Calculations on Nb_Ca in calcium fluoride (#225) (1 in 8) with LDA yield a calculated largest energy gap near the Fermi level of 6.225 eV and a calculated HOMO-LUMO gap of 0.000 eV. Experimentally, undoped CaF2 (Fm-3m) has a band gap of 12.0 eV. With mBEEF, we obtain for Ba2CuO4 (#139) a density of states within about 0.2 eV of the Fermi energy of 0.435 states/eV per atom. Calculations on a slab cut parallel to the (100) plane of HgZnSe2 (about 11 Å thick ({10-10} on the underlying hexagonal axes), with Te for the outermost Se) with SCAN+rVV10 yield an electron affinity of 4.33 eV. With HSEsol, we obtain for 3R-tungsten disulfide (#160) a calculated bandgap energy of 1.53 eV. Experiment gives WS2 (R3m) an optical gap of 2.07 eV (3R). Calculations on Pd16Al15Ir (#146) with HISS yield a density of states within about 0.4 eV of the Fermi energy of 0.301 states/eV per atom. Calculations on v_La⁰ (8-fold site) in La8SiBi5 (#82) (28-atom cell) with BEEF-vdW yield a density of states within about 0.4 eV of the Fermi energy of 0.924 states/eV per atom. With HSE, we obtain for the (001) facet of CaNi4Sn6 (#121) (4.7 Å film) a calculated bandgap energy of 0.00 eV. With r²SCAN, we obtain for AlNbCN (#156) a volume per atom of 12.5 Å3/atom.